Simulation summary

Experimentally, SiC (F-43m) has a volume of 10.35 Å³/atom (diffraction). At the EDIP (force field) level, 3C-SiC (F-43m, cubic) shows a volume of 10.4 A^3/atom. At the PBE level, KNi4Sn2 (I4/mcm, tetragonal) shows an a-axis length of 7.992 Å and a lattice parameter c of 7.670 Å. According to r2SCAN+rVV10, Sn2Ge2SeTe3 (Pm) (remark: doubtful: two programs disagree under rev-vdW-DF2) has a calculated bandgap energy of 0.46 eV. At the rVV10 level, BP (Fmm2, orthorhombic) shows an E − E(P63/mmc) of 8.61 meV/atom. According to PBEsol, Mn2FeCo (Pmm2, orthorhombic) (uniaxial strain ε = +1% along [001]) (remark: doubtful) has a volume of 10.1 A^3/atom. According to PET-MAD-S 1.6 (machine-learned potential), ordered In0.375Ga0.625P (P3m1, trigonal) has a stiffness matrix element C44 of 33.61 GPa, a Poisson's ratio from the Hill-averaged bulk and shear moduli of 0.264, an empirically predicted hardness HV of 6.194 GPa, a longitudinal sound speed in the polycrystalline material of 5.399 km s⁻¹, an isotropic aggregate VS of 3.059 km s⁻¹ and an elastic Debye temperature θD of 359.9 K. In the lab, unstrained ZrMo2 (Fd-3m) shows a volume of 18.20 Å³/atom (diffraction). According to PBEsol, ZrMo2 Laves phase (-0.8% (001) biaxial strain) has a volume of 17.7 A^3/atom. At the GW (G0W0 from PBE) level, ordered Sc0.5Al0.5N (P3m1, trigonal) shows a calculated minimum direct energy gap of 4.545 eV. According to PBE, YCoAl9 (P63/mmc, hexagonal) has a calculated E_CBM − E_VBM over the mesh k-points only (may exceed the true Eg, taken as 0 if below 0.1 eV) of 0.00 eV. When LaScO3 (Pnma) is measured, the volume is 13.31 Å³/atom (diffraction). At the rev-vdW-DF2 level, LaScO3 (P2/m, monoclinic) shows a volume of 14.0 A^3/atom. Measurements on VN (Fm-3m) find a formation enthalpy of -217.1 kJ/mol (combustion calorimetry). According to PET-MAD-S 1.6 (machine-learned potential), VN (P63/mmc, hexagonal) has a ΔHf of -1.26 eV/atom. According to PBE, pyrite-type PdS2 (Pa-3, cubic) has a density of states within about 0.4 eV of the Fermi energy of 0.575 states/eV per atom. According to r2SCAN, InGaAlP3 (Cm) (remark: doubtful) has an electron effective mass m* of 0.36 m_e. At the HSE06@PBE level, BaZrPb2O7 (Imma) shows a calculated minimum direct energy gap of 1.682 eV. According to PBE, RuNiAl3 (I4mm, tetragonal) has a ΔHf of -0.61 eV/atom. According to PBEsol, NbW2Si6 (C222) has a volume of 13.6 A^3/atom.